Q: What does LDA give for the indium gallium aluminum nitride InGa₃Al₂N₆ (Cm) (under biaxial strain of -1% in the (001) plane)?
A: The calculated lowest direct bandgap is 1.747 eV.

Task: estimate the SevenNet-0+D3(BJ) (machine-learned potential) result for Mo1 S1 Se1 (P6̄m2) (under biaxial strain of +0.75% in the (0001) plane).
Answer: average volume per atom 18.8 Å³ per atom

Task: estimate the PBE+D3(BJ) result for the indium gallium aluminum phosphide InGaAlP₃ (Cm) (uniaxial strain ε = -0.5% along [010]) (remark: doubtful).
Answer: electron effective mass m* 0.36 m_e

Q: What does PET-OMAD-S (machine-learned potential) give for the tungsten molybdenum oxide WMoO₆ (Cmm2) (Cmm2 configuration 1 as starting geometry)?
A: The lowest Γ-point phonon frequency excluding acoustic modes (imaginary reported as negative) is -57.14 cm^-1.

Q: What does PBE give for the yttrium indium gallium oxide YIn₂GaO₆ (P6̄m2)?
A: The average volume per atom is 13.6 Å³ per atom.

Task: estimate the PBEsol result for CdZnSSe (P3m1) (+1.2% uniaxial strain along [0001]).
Answer: lattice parameter a 3.994 angstrom, c 6.797 angstrom, mass per unit volume 5.108 g/cm3, mean nearest-neighbor separation 2.443 angstrom, smallest first-neighbour distance of sulfur 2.405 angstrom and longest S bond length in the first coordination shell 2.514 angstrom

Q: What does PBEsol give for O3 S3 Ti2 Y2 (P4̄m2) (7.5 GPa)?
A: The calculated bandgap energy is 0.00 eV.

Q: What does PBEsol give for Ti2V2Mn2FeCo (P4mm) (-1% uniaxial strain along [001])?
A: The calculated bandgap energy is 0.00 eV.

Task: estimate the PET-OMat-S (machine-learned potential) result for wurtzite GaP (under biaxial strain of +1.5% in the (0001) plane).
Answer: strain-induced change in total energy 5.455 meV/atom and average in-plane normal stress (+ tensile, − compressive) 2.708 GPa

Q: What does r2SCAN give for Zn3SeTe2 (C2/m)?
A: The average volume per atom is 22.1 Å³ per atom.

Experimentally, unstrained La2O2S (P-3m1) has a volume of 19.70 Å³/atom (diffraction).
Task: estimate the optB88-vdW result for hexagonal La₂O₂S (P3̄m1) (under biaxial strain of +1.2% in the (112̄0) plane).
Answer: average volume per atom 20.3 Å³ per atom

Q: What does HSE06@PBE give for W3MoTe8 (P-6m2)?
A: The calculated bandgap energy is 1.18 eV.

Q: What does PBEsol give for Pb1 Se1 Te2 Zn2 (Cm) (remark: without LO-TO splitting)?
A: The maximum zone-center phonon frequency (no LO-TO splitting) is 203 cm^-1.

Task: estimate the rSCAN result for the indium gallium phosphide In₂GaP₃ (C222₁) (remark: doubtful: it includes the strain energy of another functional's geometry).
Answer: heat of formation -0.40 eV atom⁻¹

Task: estimate the WC result for Cl1 N1 Ni2 (P4̄m2).
Answer: average DOS within approximately ±0.2 eV of the Fermi level 0.504 states/eV per atom and mean Fermi velocity ⟨vF⟩ 1.447 10⁵ m/s

Q: What does SCAN give for C1 Si1 Sn1 Ti1 (R3m) (remark: doubtful: it includes the strain energy of another functional's geometry)?
A: The heat of formation is 0.25 eV atom⁻¹.